{"formula": "monoclinic Rb2H2Te", "sg": "C2/c", "case": "(010)-oriented surface, film 8.9 angstroms in thickness", "xc": "PBEsol", "conduction band minimum below the vacuum level [eV]": 1.43}
{"formula": "wolframite-type NiMoO4", "sg": "P2/c", "case": "Pd substituting for Mo, 1 in 4", "xc": "PBEsol", "theoretical E_LUMO − E_HOMO [eV]": 0.000}
{"formula": "RhCoZnGa", "sg": "F-43m", "case": "neutral Rh-on-Co antisite, 32-atom cell, from the pure elements", "xc": "HSE06", "remark": "doubtful: it includes the strain energy of another functional's geometry", "defect formation energy [eV]": -1.81}
{"formula": "V4SiSb2", "sg": "C2/c", "case": "Ge substituting for Si, 1 in 4", "xc": "vdW-DF2", "remark": "doubtful: it includes the strain energy of another functional's geometry", "substitution energy E_sub [eV]": 1.15}
{"formula": "orthorhombic MoRh2", "sg": "Pnma", "case": "(001)-oriented surface, film 12.3 angstroms in thickness", "xc": "r2SCAN", "nearest-neighbor distance averaged over all atoms [Å]": 2.593, "film thickness t from the outermost nuclear positions [Å]": 11.06, "minimum distance between any two atoms [Å]": 2.534}
{"formula": "monoclinic VTeSe4", "sg": "C2/m", "case": "two-dimensional crystal, 4 monolayers", "xc": "LDA", "net magnetic moment μ [μB/atom]": 0.17}
{"formula": "NiAs-type ScTe", "sg": "P63/mmc", "case": "Mo substituting for Sc, 1 in 24", "xc": "LDA", "density of electronic states g(E) within roughly 0.4 eV on either side of the Fermi level [states/eV per atom]": 0.857}
{"formula": "tetragonal ordered Zr0.5Ti0.5O2", "sg": "I4_1md", "case": "(110)-oriented surface, film 7.1 angstroms in thickness", "xc": "PBEsol", "theoretical direct gap Eg,dir [eV]": 2.658, "experiment": "bulk Zr0.5Ti0.5O2 (alloy, Pbcn): band gap 3.65 eV (diffuse reflectance at room temperature)"}
{"formula": "trigonal TeAsCl", "sg": "P3m1", "xc": "rVV10", "hole effective mass (harmonic mean over directions) [m_e]": 0.676, "shear modulus (VRH average) [GPa]": 20.17, "Young's modulus (Voigt–Reuss–Hill average) [GPa]": 50.97, "single-crystal elastic constant C11 [GPa]": 78.42, "single-crystal elastic constant C12 [GPa]": 20.91}
{"formula": "CrB", "case": "(100)-oriented slab, roughly 9 Å in thickness, outermost Cr sites occupied by Ta", "xc": "HSE06", "WF [eV]": 4.72}
{"formula": "tetragonal FeGa3", "sg": "P4_2/mnm", "case": "Pb at the Ga position (PbGa) (2-fold site), with 4.17% lead", "xc": "r2SCAN+rVV10", "remark": "doubtful", "theoretical E_LUMO − E_HOMO [eV]": 0.000}
{"formula": "SnGe7C2", "sg": "I-4m2", "case": "neutral C-on-Ge antisite (site 4 of 4), 50-atom cell, from the pure elements", "xc": "r2SCAN", "defect formation energy [eV]": 0.10}
{"formula": "orthorhombic Ba2AgZn3Sb4", "sg": "C222", "case": "Sn at the Sb position (SnSb) (site 1 of 3), 1/12 substitution", "xc": "r2SCAN", "density of electronic states g(E) within roughly 0.4 eV on either side of the Fermi level [states/eV per atom]": 0.224}
{"formula": "trigonal Cu6Hf2ZrAs6", "sg": "P-31m", "xc": "PBEsol", "average volume per atom [Å^3/atom]": 16.7}
{"formula": "triclinic Ta3NbV2N3", "sg": "P1", "xc": "r2SCAN", "average distance d_avg from V to the 3 nearest atoms [Å]": 2.073}
{"formula": "BaAg2Ga3", "sg": "P6/mmm", "xc": "r2SCAN", "density of electronic states g(E) within roughly 0.4 eV on either side of the Fermi level [states/eV per atom]": 0.364, "shear modulus (VRH average) [GPa]": 30.80, "Young's modulus (Voigt–Reuss–Hill average) [GPa]": 79.29, "single-crystal elastic constant C11 [GPa]": 91.89, "single-crystal elastic constant C12 [GPa]": 44.27, "single-crystal elastic constant C13 [GPa]": 41.31}
{"formula": "Ni2CuAl4", "sg": "R-3m", "case": "(11-20) surface, 4.1 Å film", "xc": "HSE06", "density of electronic states g(E) within roughly 0.2 eV on either side of the Fermi level [states/eV per atom]": 0.406}
{"formula": "tetragonal Ta2Nb2Mn", "sg": "I4/mmm", "case": "neutral vacant Nb site (VNb), 25-atom cell, μi = μi(pure element)", "xc": "optB86b-vdW", "remark": "doubtful: it includes the strain energy of another functional's geometry", "defect formation energy [eV]": 2.95}
{"formula": "trigonal NiCuSb2", "sg": "P-3m1", "case": "(10-10)-oriented surface, film 3.5 angstroms in thickness", "xc": "PBEsol", "theoretical bandgap energy [eV]": 0.00}
{"formula": "Au5Cu", "case": "(100)-oriented slab, roughly 10 Å in thickness, outermost Au sites occupied by Pd", "xc": "HSE06", "theoretical bandgap energy [eV]": 0.00}
{"formula": "orthorhombic ordered In0.6Al0.4Sb", "sg": "Imm2", "case": "(100)-oriented surface, film 9.0 angstroms in thickness", "xc": "r2SCAN+D3(BJ)-ATM", "surface energy γ [J/m²]": 0.60}
{"formula": "tetragonal TaMnPt2", "sg": "P4/mmm", "xc": "TM", "highest spin moment of any atom [μ_B]": 2.621}
{"formula": "trigonal Hf2CN4", "sg": "P-3m1", "xc": "r2SCAN", "formation energy from the elements [eV atom⁻¹]": -1.31}
{"formula": "RuRh2Ga3", "sg": "P-3m1", "case": "neutral Rh vacancy (site 3 of 3), 36-atom cell, from the pure elements", "xc": "r2SCAN", "defect formation energy [eV]": 1.88}